DFT results

crystal, symmetry, case, lab value, theory, result
Ti4NO, I41md, -, -, r2SCAN meta-GGA, density of states within about 0.4 eV of the Fermi level 0.528 states/eV per atom
CrCu3, I4/mmm, -, -, PBEsol+SOC, "density of states within about 0.4 eV of the Fermi level 0.379 states/eV per atom; largest spin moment on one atom 3.233 μB; largest orbital moment on one atom, in size 0.013 μB"
tetragonal Ba₂Nb₅O₉, P4/mmm, +1% biaxial strain in the (001) plane, -, r2SCAN+SOC, "density of states within about 0.4 eV of the Fermi level 0.179 states/eV per atom; energy relative to the unstrained cell 3.554 meV/atom; mean in-plane stress, positive in tension 4.185 GPa"
orthorhombic Mn₃Sn₂, Pnma, -1.5% biaxial strain in the (001) plane, "unstrained Mn3Sn2 (Pnma): ordered moment = 2.3 μB (powder, for Mn, neutron diffraction at low temperature)", r2SCAN meta-GGA, density of states within about 0.4 eV of the Fermi level 0.640 states/eV per atom; spin polarisation near the Fermi level -28.63 %; largest spin moment on one atom 3.242 μB
trigonal InGa₂Sb₃As₆, P3m1, -, -, rev-vdW-DF2, density of states within about 0.4 eV of the Fermi level 0.338 states/eV per atom
trigonal W₃ZrS₇Te, P3m1, "+1.6% biaxial strain in the (0001) plane, other dimensions held", -, rev-vdW-DF2, "density of states within about 0.4 eV of the Fermi level 0.176 states/eV per atom; energy relative to the unstrained cell 7.148 meV/atom; mean in-plane stress, positive in tension 3.634 GPa"
monoclinic Pd₂F₅, C2/c, -, -, r2SCAN meta-GGA, density of states within about 0.4 eV of the Fermi level 0.452 states/eV per atom
monoclinic MnAuSe₄, P2/m, spins up-up-down, -, DFT-LDA, density of states within about 0.4 eV of the Fermi level 0.511 states/eV per atom; spin polarisation near the Fermi level -12.13 %; largest spin moment on one atom 2.053 μB; energy relative to the parallel start 65.22 meV per Mn atom